1. La4O4(O2)3 [C2/m]: hybrid DFT (HSE06) calculated min. direct gap 1.62 eV
2. wurtzite ZnO, temperature: 300: Boltzmann equation in the hybrid HSE06 orientationally averaged κph at T = 300 K from the BTE with HSE06 force constants 56.81 W/mK, smallest eigenvalue of κ_lat (HSE06, phonon BTE, T = 300 K) 55.79 W/mK, max-to-min anisotropy ratio of the phonon thermal conductivity at 300 K from HSE06 BTE calculations 1.05, phonon ⟨Γ/ω⟩ at 300 K (HSE06, BTE) 0.90 %, relative coherence contribution to the lattice thermal conductivity at 300 K (BTE, HSE06) 0.16 %; vs observed: thermal conductivity 60 W/(m K) (wurtzite, 300 K)
3. Hf(CN2)F2 [P4/mmm]: r²SCANh mean atomic volume 18.5 Å3/atom
4. HgGa2Te2 [P-6m2]: r²SCAN+rVV10 (remark: with spin-orbit coupling) energy relative to competing phases 74 meV atom⁻¹
5. Sr2Bi2ZnTi3O12 [C2]: DFT (r2SCAN) ρ_calc 6.61 g/cm^3, energy relative to competing phases 24 meV atom⁻¹, cohesive energy (E_coh) 5.59 eV per atom
6. (102)-oriented Sr2NbO4 surface [I4/mmm]: DFT (PBEsol) workfunction 2.79 eV
7. WMoO6 [R-3]: r²SCAN+U mean atomic volume 12.9 Å3/atom
8. (11-23)-oriented WReSi2 surface [P-6m2]: DFT (r2SCAN) workfunction 4.54 eV
9. Bi2MgO4 [P42/mbc]: DFT (r2SCAN) net spin moment 0.00 μ_B/atom
10. HfSiO4 [I41/amd], temperature: 300: DFT (r2SCAN) lattice thermal conductivity along [001] at 300 K obtained by solving the BTE with r2SCAN force constants 22.23 W/mK; vs observed: thermal conductivity 13.3 W/(m K) (polycrystal, 97.6% dense, 303 K, laser flash and hot disk)
11. KScSnS4 [C2/m]: HSEsol calculated E_gap 2.20 eV
12. Ba3La2Te10 [I4/mmm]: r²SCAN, for the best-conducting or the mean polarisation first plasmon energy Ep (best-conducting or mean polarisation) 2.30 eV
13. BaMn2As2 [I4/mmm], temperature: 300: DFT (r2SCAN) (remark: without scattering by spins) r2SCAN-BTE phonon thermal conductivity at 300 K, maximised over all directions 4.83 W/mK, r2SCAN-BTE orientationally averaged lattice thermal conductivity at 300 K in the isotopically pure limit 4.10 W/mK, κ_lat along the a axis at 300 K from the phonon Boltzmann equation in r2SCAN 4.83 W/mK, r2SCAN lattice thermal conductivity κL in the b direction at 300 K from the phonon Boltzmann equation 4.83 W/mK, lattice thermal conductivity along [001] at 300 K obtained by solving the BTE with r2SCAN force constants 2.60 W/mK
14. Pb8NiSi6O21 [R-3c]: hybrid DFT (HSE06) calculated E_gap 4.33 eV
15. Mo4S7 [Pm]: r²SCAN+rVV10 ρ_calc 4.88 g/cm^3, energy relative to competing phases 60 meV atom⁻¹, cohesive energy (E_coh) 5.03 eV per atom
16. zinc blende BeS: r²SCAN+rVV10 net spin moment 0.00 μ_B/atom
17. LaBe2B3O8 [Cc]: HSE06 with spin-orbit coupling calculated E_gap 7.24 eV
18. (001)-oriented GaSn2Br5 surface [I4/mcm]: r²SCAN+rVV10 valence band maximum below the vacuum level 6.32 eV
19. BiSnSe2 [P4/mmm]: r²SCAN+rVV10 ρ_calc 7.28 g/cm^3, energy relative to competing phases 140 meV atom⁻¹, cohesive energy (E_coh) 3.14 eV per atom, density of states at the Fermi energy 0.57 per eV per atom
20. ScZr4Os5 [P4/m]: the Boltzmann equation for a metal (on r²SCAN's electron-phonon coupling, with PBEsol's spin-orbit correction) electron mean free path λ at 300 K (r2SCAN, with any SOC correction) 57.3 nm, phonon contribution to the electrical resistivity at 300 K at the r2SCAN level, with any spin-orbit coupling (SOC) correction included 3.62 micro-ohm cm, r2SCAN resistivity of a square wire of width 8 nm at 300 K, including any spin-orbit correction 23.7 micro-ohm cm, Drude relaxation time at 300 K 61.1 fs, r2SCAN electrical resistivity anisotropy ratio (max/min, including any SOC correction) 1.11, ρph(300 K) along the best-conducting direction (r2SCAN, SOC-corrected where applicable) 3.38 micro-ohm cm
21. In8GaPb2 [C2/m]: DFT (r2SCAN) net spin moment 0.00 μ_B/atom
22. La3Bi2ThHO3 [Pmm2], temperature: 300: hybrid DFT (HSE06) phonon thermal conductivity along c at 300 K from Boltzmann transport calculations with the HSE06 hybrid functional 2.03 W/mK
23. ZnGeTeO6 [P321], temperature: 300: DFT (r2SCAN) r2SCAN-BTE phonon thermal conductivity at 300 K, maximised over all directions 7.70 W/mK, r2SCAN-BTE orientationally averaged lattice thermal conductivity at 300 K in the isotopically pure limit 7.49 W/mK, four-phonon scattering fraction for heat-carrying modes at 300 K from the Boltzmann transport equation with r2SCAN 5.5 %, phonon mean free path at 50% cumulative lattice thermal conductivity at 300 K (BTE, r2SCAN) 65.2 nm, κ_lat along the a axis at 300 K from the phonon Boltzmann equation in r2SCAN 7.70 W/mK, r2SCAN lattice thermal conductivity κL in the b direction at 300 K from the phonon Boltzmann equation 7.70 W/mK
24. CaGdTiNbO7 [Imma]: hybrid DFT (HSE06) calculated E_gap 4.31 eV
25. ScZrTiB6 [P6mm]: DFT (r2SCAN) net spin moment 0.00 μ_B/atom
26. pyrochlore Dy2V2O7: r²SCAN+U formation energy per atom -3.23 eV per atom
27. In3GaO6 [R3], carriers: electrons: a thermal average over PBEsol's bands (fitted to HSE06's) conduction-band conductivity mass m*σ based on HSE06 band energies 0.223 m0
28. Ba16Ga8TaNb7O48 [Fm-3m]: hybrid DFT (HSE06) calculated E_gap 4.81 eV
29. Y3C2Cl2 [R-3m]: r²SCAN+D4 net spin moment 0.00 μ_B/atom
30. GaN [P63mc], temperature: 300: Boltzmann equation in PET-MAD, on a structure that the potential relaxed and DFT didn't directionally averaged lattice contribution to the thermal conductivity at 300 K (MLFF + BTE) 168.56 W/mK, lattice thermal conductivity (LTC) along the highest-LTC direction, MLFF-based BTE, 300 K 179.60 W/mK, MLIP-BTE phonon thermal conductivity at 300 K, minimised over all directions 146.50 W/mK, ratio of κL along the most conductive direction to that along the least conductive at 300 K (Boltzmann transport, ML interatomic potential) 1.23, direction-averaged LTC in the isotopically pure limit at 300 K (MLP-based phonon BTE) 230.92 W/mK, mean frequency-normalised phonon linewidth at 300 K from MLIP-based Boltzmann transport 0.16 %; vs observed: GaN (wurtzite, P63mc): thermal conductivity 230 W/(m K) (298 K)
31. Ti2Ge [P-62m], spin-orbit: if heavy: DFT (r2SCAN) ρph(300 K) along the best-conducting direction (r2SCAN, SOC-corrected where applicable) 16.21 micro-ohm cm, r2SCAN electrical resistivity anisotropy ratio (max/min, including any SOC correction) 5.67, r2SCAN Ziman electron-phonon resistivity at 77 K, SOC-corrected where applicable 3.72 micro-ohm cm, temperature coefficient of the phonon-limited resistivity at 300 K (r2SCAN, with any spin-orbit correction) 0.391 % per K, Drude momentum relaxation time of electrons at 300 K in r2SCAN, with any spin-orbit coupling correction included 19.3 fs, r2SCAN plasma energy including any spin-orbit correction 2.66 eV
32. Ga2SbAs [I-42d]: AMSET without the carriers' screening of phonons (r²SCAN's bands fitted to HSE06's, with spin-orbit coupling) μh (p = 10¹⁹ cm⁻³, 600 K, AMSET) 126 cm²/Vs